| Formula | Symmetry | Case | Functional | Result | experiment |
|---|---|---|---|---|---|
| Co3NiAl4 | R3 | uniaxial [11-20] strain of -1.5% | MEAM (force field) | energy relative to the unstrained cell -5.859 meV/atom; uniaxial stress, positive in tension -0.132 GPa | - |
| AlSb | - | - | MACE-MPA-0+D3(BJ) (machine-learned potential) | volume 28.9 Å³ per atom | volume 28.86 Å³/atom (diffraction) |
| K2SnCl6 | P21/c | +1.6% biaxial strain in the (010) plane | DFT-r2SCAN | lattice constant a 7.179 Å; lattice constant b 7.074 Å; lattice constant c 12.39 Å; density 2.636 g/cm³; mean distance to the nearest neighbour 2.618 Å; shortest distance from Sn to its first shell of neighbours 2.449 Å | K2SnCl6 (P21/c): a = 6.983, b = 7.012 Å (40 K, neutron powder diffraction, on the paper's own axes); unstrained K2SnCl6 (cubic, Fm-3m): density 2.71 g/cm³ |
| chalcopyrite CuGaS2 | I-42d | - | PET-MAD-S 1.6 (machine-learned potential) | elastic constant C44 47.09 GPa; Poisson's ratio (Hill average) 0.315; longitudinal speed of sound in a polycrystal 5.286 km/s; transverse speed of sound in a polycrystal 2.749 km/s; elastic Debye temperature 345.5 K | Debye temperature 356 K (T to 0 K limit) |